First-principles data

wurtzite AlSb; SevenNet-0 (machine-learned potential); volume: 30.2 Å³ per atom; vs observed: AlSb (F-43m): volume 28.86 Å³/atom (diffraction)
GaAlO3 (Cm, no. 8); SevenNet-l3i5 (machine-learned potential); volume: 10.3 Å³ per atom
ZnMnSe2 (R3m); PET-OMat-S (machine-learned potential); volume: 24.7 Å³ per atom
cubic ZrN, biaxially strained by +2% in the (001) plane; r2SCAN; volume: 12.5 Å³ per atom; vs observed: unstrained ZrN (Fm-3m): volume 11.99 Å³/atom (diffraction)
GdYbAl2O6 (P-3m1, no. 164), pressure: 10 GPa; MACE-MPA-0+D3(BJ) (machine-learned potential); volume: 11.2 Å³ per atom
zincblende InP (F-43m, no. 216), biaxially strained by -1.5% in the (001) plane; LDA; volume: 24.6 Å³ per atom; vs observed: unstrained InP (F-43m): volume 25.03 Å³/atom (diffraction)
Al2O3 (Pna21, no. 33), biaxially strained by -2.4% in the (010) plane; r2SCAN; volume: 8.7 Å³ per atom; vs observed: unstrained Al2O3 (Pna21): volume 8.97 Å³/atom (diffraction)
Ge3Si7 (R3m, no. 160), biaxially strained by +1.6% in the (010) plane; PET-OMAD-S (machine-learned potential); volume: 21.2 Å³ per atom